Crystal  Symmetry  Method  Remark  Bulk modulus B [GPa]  measured
SiSn  No. 156  GFN1-xTB (tight binding)  -  61  -
pyrochroite MnH2O2  P-3m1  r²SCAN+rVV10  not the ground state  63  bulk modulus 37 GPa (CdI2-type layered hydroxide, high-pressure powder XRD)
zinc-blende ZnS  No. 216  PBEsol  -  79  bulk modulus 77 GPa (zincblende)
Ta-W compound TaW2  No. 69  PBE  -  266  -
rock-salt germanium monosulfide  No. 225  LDA  -  78  GeS (alpha-SnS type, Pnma): bulk modulus 40.7 GPa
magnesium cadmium zinc oxide (MgCdZnO3)  No. 8  MACE-MPA-0+D3(BJ) (machine-learned potential)  -  110  -
As2Li5MoN  No. 123  MACE-MPA-0 (machine-learned potential)  -  61  -
GeSiTa6  No. 200  PBEsol  -  209  -
B1 indium nitride  -  CHGNet 0.3.0 (machine-learned potential)  -  99  bulk modulus 170 GPa
thallium indium iodide (Tl2InI3)  No. 65  PET-MAD-S 1.6 (machine-learned potential)  -  18  -
lutetium rhodium cobalt carbide (Lu2RhCoC2)  No. 47  MACE-MPA-0 (machine-learned potential)  -  142  -
rhombohedral bismuth selenide  No. 166  PET-OMAD-S+D3(BJ) (machine-learned potential)  -  48  bulk modulus 53 GPa (rhombohedral tetradymite, 300 K, high-pressure powder XRD)
NbSeTe  No. 186  PBE+D3(BJ)  -  46  -
Ge2HfO8Zr  No. 47  PBE  -  192  -
iron palladium nitride (Fe3PdN)  No. 221  PBEsol  -  217  -
La2Sc2InN5  C2/m  PET-OMat-S (machine-learned potential)  -  130  -